Simulation summary

nickel monosilicide [Pmmn]
functional: PBEsol
average volume per atom: 11.3 Å³/atom
experiment: NiSi (Pnma): volume = 12.10 Å³/atom (diffraction)

Sb3GaSe4Te2 [Cm], sheet, 1 layer
functional: LDA
remark: doubtful
valence band maximum below the vacuum level: 4.93 eV

Ti2C [R-3m], (11-20) surface, 4.6 Å film
functional: PBEsol
work function Φ: 2.74 eV

Ta2Nb3N5 [P-6m2], neutral N vacancy (site 1 of 3), 40-atom cell, from the pure elements
functional: r²SCAN+D3(BJ)-ATM
formation enthalpy: 5.19 eV

HgMg2Te4Zn [R3m]
functional: PET-MAD-S 1.6 (machine-learned potential)
C44: 12.36 GPa

Sn2S3Se [P3m1], As substituting for S (site 3 of 3), 1 in 12
functional: r²SCAN+D3(BJ)
remark: doubtful: the moment doesn't fit the electron count, so bands are partly filled on this k-mesh
net spin magnetization integrated over the cell: 0.854 μB
maximum local spin moment: 0.185 μB

14H-cadmium iodide, sheet, 1 layer
functional: LDA
electron affinity: 4.21 eV

pyrite iridium oxide(001) surface, 12.2 Å film
functional: r²SCAN
density of states N(E) averaged over approximately E_F ± 0.2 eV: 0.747 states/eV per atom

zinc-blende GeSn(110) surface, 11.0 Å film, hydrogen-capped
functional: PBEsol
electron affinity: 4.06 eV

Ge4Si3Sn [R3m], neutral Va_Ge (site 1 of 4), 32-atom cell, from the pure elements
functional: revPBE
remark: doubtful: it includes the strain energy of another functional's geometry
formation enthalpy: 1.79 eV

2H-silicon carbide, neutral Va_C, under +1.5% of biaxial strain in the (0001) plane, 36-atom cell
functional: PBE+D3
calculated widest DOS gap near the Fermi level E_F: 1.554 eV
calculated energy gap between occupied and unoccupied states: 0.000 eV
experiment: undoped SiC (2H, P63mc): band gap = 3.2 eV

HfO8Zr3 [Amm2], Ta_Zr (site 1 of 2), 1 in 6
functional: LDA
net spin magnetization integrated over the cell: 0.904 μB
maximum local spin moment: 0.565 μB